Simulation summary

[r2SCAN] CaAlB3O7 [P3m1, No. 156]: bulk modulus B_0 = 166 GPa
[r2SCAN] Ag6SnBi [Pmm2, No. 25]: cell volume per atom = 19.7 A^3/atom
[phonons at Γ and the response to a field (r2SCAN+rVV10)] ZnRh2Se4 [Fd-3m, No. 227], temperature: 600, carriers: electrons, doping: 19: static relative permittivity supplied to AMSET = 15.3, effective polar phonon energy = 20 meV
[r2SCAN] SrHfS2 [P63/mmc, No. 194], (10-12) slab: workfunction = 3.06 eV
[r2SCAN+rVV10] ordered PbTe0.5Se0.5 [R-3m, No. 166], temperature: 300: lattice contribution to the thermal conductivity at 300 K, maximized over direction (Boltzmann equation, r2SCAN functional) = 1.26 W/m-K, isotopically pure average lattice thermal conductivity at 300 K (r2SCAN, BTE) = 1.17 W/m-K, four-phonon (4ph) share of scattering among the phonons responsible for heat transport at 300 K from the Peierls–Boltzmann equation in r2SCAN = 15.5 %, Λ_50 at 300 K (phonon BTE, r2SCAN) = 4.2 nm, κ_L along a at 300 K (BTE, r2SCAN) = 1.12 W/m-K, BTE-calculated b-direction phonon thermal conductivity κ_ph at 300 K in r2SCAN = 1.12 W/m-K; vs expt.: PbTe0.5Se0.5 (alloy, Fm-3m): thermal conductivity 0.88 W/(m K) (295 K, less the electrons' part)
[r2SCAN+U] PtTiO4 [Cmmm, No. 65], temperature: 300: r²SCAN+U Boltzmann transport lattice thermal conductivity κ_lat along [001] at 300 K = 48.49 W/m-K
[HSE06] CuBe30BSe32 [P-42m, No. 111]: density = 4.37 g/cm3, decomposition energy (negative if stable) = 5 meV atom⁻¹
[r2SCAN+rVV10] Mg2CdAs2 [P-3m1, No. 164], (0001) slab: ionisation energy = 4.49 eV
[r2SCAN, for the best-conducting or the mean polarisation] Ho2Mg3Ga6Al9 [R-3m]: first plasmon energy E_p (best-conducting or mean polarisation) = 14.75 eV
[PBEsol] LiCuAs [F-43m, No. 216], (331) slab: surface formation energy = 0.91 J/m²
[r2SCAN] BeSi3B21P3 [Pm]: density = 2.54 g/cm3, decomposition energy (negative if stable) = 84 meV atom⁻¹, E_coh per atom = 5.82 eV atom⁻¹
[r2SCAN+U] TiV2O4 [Fd-3m]: net magnetization = 0.00 μB/atom
[HSE06] K4Cd4W3MoTe8Cl12 [R3, No. 146]: calculated minimum vertical gap between the valence and conduction bands = 1.50 eV
[the filling of voids (r2SCAN)] Cs3Mo2N5 [R-3c, No. 167], element: Cs: moles of Cs atoms taken up per mole of host formula units = 0.17
[r2SCAN+U] RhWO4 [Cmmm, No. 65]: net magnetization = 0.00 μB/atom
[r2SCAN] CaBeO2 [P3121], (11-22) surface: surface formation energy = 1.46 J/m²
[r2SCAN+rVV10] AcTa2O6 [Cmcm]: ΔH_f = -3.33 eV atom⁻¹
[r2SCAN+rVV10] AgHg2AlTe4 [I-42m, No. 121]: ΔH_f = -0.28 eV atom⁻¹
[r2SCAN+rVV10] Rb2MgHgCdTe4 [I222, No. 23]: density = 5.25 g/cm3, decomposition energy (negative if stable) = 11 meV atom⁻¹, E_coh per atom = 2.59 eV atom⁻¹
[r2SCAN's bands fitted to HSE06's (with spin-orbit coupling)] TlBiTe2 [R3m], temperature: 300, bands: hse06, carriers: holes, doping: 19: input bandgap (HSE06+SOC) = 0.06 eV
[r2SCAN] LiO2 (lithium superoxide) [P63/mmc, No. 194] (remark: the magnetic order is undecided): net magnetization = 0.00 μB/atom
[r2SCAN] LaBeSi [P63/mmc, No. 194]: cell volume per atom = 20.5 A^3/atom
[r2SCAN+U] NaCuO2 (sodium cuprate(III)) [Cmcm, No. 63]: cell volume per atom = 11.4 A^3/atom; vs expt.: NaCuO2 (C2/m): volume 11.45 Å³/atom (diffraction)
[r2SCAN] Be5CO5 [Cm, No. 8]: electronic part of the relative permittivity at the r²SCAN level = 4.53